| Formula | Space group | System | Functional | Remark | Result | experiment |
|---|---|---|---|---|---|---|
| Cr₂W₄CN | P3̄m1 | - | TPSS | doubtful: it includes the strain energy of another functional's geometry | energy of formation 0.3 eV/atom | - |
| Cr3Si-type OsMo₃ | - | -2.4% isotropic strain within the (001) plane | DFT-PBEsol | - | density 13.56 g/cm³; mean distance to the nearest neighbour 2.506 Å; shortest distance from Os to its first shell of neighbours 2.698 Å; longest distance from Os to its first shell of neighbours 2.789 Å; strain normal to the (001) plane 1.860 % | unstrained OsMo3 (Pm-3n): density = 13.1 g/cm³ (approximate) |
| PbRh₆Eu₁₂ | Im3̄ | - | PBE+U | - | lattice constant a 10.52 Å | - |
| Hf₂S | P6₃/mmc | +1% isotropic strain within the (112̄0) plane | DFT-PBE | - | lattice constant a 3.406 Å; lattice constant c 11.93 Å; density 10.89 g/cm³; mean distance to the nearest neighbour 2.646 Å; shortest distance from Hf to its first shell of neighbours 2.646 Å; longest distance from Hf to its first shell of neighbours 2.654 Å | unstrained Hf2S (P63/mmc): density = 11 g/cm³ (x-ray); unstrained Hf2S (hexagonal, P63/mmc): a = 3.374, c = 11.788 Å |
| Sn2Ge2SeS | P4mm | - | DFT (LDA) | - | density 6.404 g/cm³; mean distance to the nearest neighbour 2.714 Å; lattice constant a 3.658 Å; lattice constant c 9.569 Å; mean distance from the Sn site to its 9 nearest neighbours 3.023 Å | - |
| ZrHf₅N₆ | P6̄m2 | - | MACE-MPA-0 (machine-learned potential) | - | elastic constant C44 126.0 GPa; Poisson's ratio (Hill average) 0.262; longitudinal speed of sound in a polycrystal 6.065 km/s; transverse speed of sound in a polycrystal 3.443 km/s; elastic Debye temperature 501.1 K | - |
| MgO | - | - | GW (G0W0 from PBE) | - | theoretical smallest direct gap 7.346 eV | band gap = 7.6 eV |
| Zn2STe | P3m1 | -0.75% biaxial strain in the (11-20) plane | PET-OMat-S (machine-learned potential) | - | energy relative to the unstrained cell 0.793 meV/atom; mean in-plane stress, positive in tension -0.680 GPa | - |
| h-BN | P63/mmc | +2% biaxial strain in the (0001) plane, other dimensions held | rev-vdW-DF2 | - | mean distance to the nearest neighbour 1.478 Å; shortest distance from N to its first shell of neighbours 1.478 Å; longest distance from N to its first shell of neighbours 1.478 Å | - |
| Hg₃AsBi | Cmme | at the lattice parameters of Cd₃AsBi | AM05 | doubtful: it relaxed to a cell whose proportions differ from the given one's by over 8% | density of states within about 0.2 eV of the Fermi level 0.479 states/eV per atom | - |
| In4B2P3Sb3 | P3m1 | - | DFT-PBEsol | - | volume 24 Å³/atom | - |
| V2Sn2S7Se | P3m1 | +2% uniaxial strain along [11-20], other dimensions held | PBE+D3(BJ) | - | largest spin moment on one atom 1.133 μB; energy relative to the unstrained cell 2.606 meV/atom; uniaxial stress, positive in tension 2.015 GPa | - |
| Fe₃MoSr₄O₁₂ | P4/mmm | uniaxially strained by -1.5% along [100] | DFT-PBEsol | - | volume 11 Å³/atom | - |
| Nb | Fm-3m | - | DFT-PBE | - | density of states within about 0.2 eV of the Fermi level 1.530 states/eV per atom; energy relative to the bcc structure 320.8 meV/atom | - |
| Nb2SeS | P-6m2 | - | DFT-PBEsol | - | density of states within about 0.2 eV of the Fermi level 0.716 states/eV per atom; mean Fermi velocity 4.672 10⁵ m/s | - |
| Ge₄S₂SeTe | C2/m | - | DFT-r2SCAN | - | density 5.309 g/cm³; mean distance to the nearest neighbour 2.724 Å; lattice constant a 13.13 Å; lattice constant b 3.964 Å; lattice constant c 6.840 Å; β of the conventional cell 99.65 ° | - |
| pyrite-type RuO₂ | - | - | vdW-DF-C09 | - | Poisson's ratio (Hill average) 0.282; longitudinal speed of sound in a polycrystal 8.258 km/s; transverse speed of sound in a polycrystal 4.551 km/s; elastic Debye temperature 715.6 K | RuO2 (P42/mnm): Debye temperature = 587 K (single crystal, calorimetric, T^3 term of specific heat) |
| Al₃Pt₂ | P3̄m1 | P = 12 GPa | DFT-r2SCAN | - | density of states within about 0.2 eV of the Fermi level 0.156 states/eV per atom; melting point 1864 K | Al3Pt2 (P-3m1) at ambient pressure: melting point = 1527 °C |
| Cr₂W₂Ta | I4/mmm | - | DFT (LDA) | - | energy of formation 0.1 eV/atom | - |
| Co₂Cu₂PAs | P4mm | - | DFT-r2SCAN | - | density of states within about 0.2 eV of the Fermi level 0.545 states/eV per atom | - |
| SnZrS₃Se | P3m1 | uniaxially strained by +1.5% along [11̄00], zero transverse strain | vdW-DF | - | theoretical band gap 0.5 eV | - |
| AlIn₂As₂Sb | P3m1 | P = 2 GPa | DFT-PBEsol | - | lowest optical phonon at the zone centre (negative if imaginary) 27.96 cm⁻¹ | - |
| ordered ZnS₀.₈Te₀.₂ | I4̄m2 | +0.5% isotropic strain within the (001) plane | Stillinger-Weber (force field) | - | energy relative to the unstrained cell 0.443 meV/atom; mean in-plane stress, positive in tension 0.654 GPa | - |
| TiAl₂SrO₆ | Imm2 | - | MACE-MPA-0 (machine-learned potential) | - | lowest optical phonon at the zone centre (negative if imaginary) -222.0 cm⁻¹ | - |